First-principles data

[mBJ] ordered Hf0.25Zr0.5Ti0.25O2 in #21, -3% biaxial strain in the (001) plane (remark: doubtful): hole mass (harmonic mean over directions) = 3.106 m_e
[DFT-r2SCAN] proustite (silver thioarsenite): theoretical band gap = 1.12 eV [expt.: band gap 1.85 eV (proustite, powder, diffuse reflectance spectroscopy)]